Calculated properties

| compound | symmetry | case | functional | result | lab value |
|---|---|---|---|---|---|
| CuPt-ordered In2PAs | R3m | - | PET-OMat-S+D3(BJ) (machine-learned potential) | cell volume per atom 27.0 Å³ per atom | - |
| NbWSe4 | - | sheet | PBE | vacuum work function 5.34 eV | - |
| tungsten disulfide (WS2) | P63/mmc | ε_[11-20] = +2.4%, uniaxial | MACE-MPA-0+D3(BJ) (machine-learned potential) | cell volume per atom 18.2 Å³ per atom | unstrained WS2 (P63/mmc): volume = 17.68 Å³/atom (diffraction) |
| Rb2MnF6 | Fm-3m | -1.6% biaxial strain in the (111) plane | HSEsol | largest on-site spin moment 2.893 Bohr magnetons | - |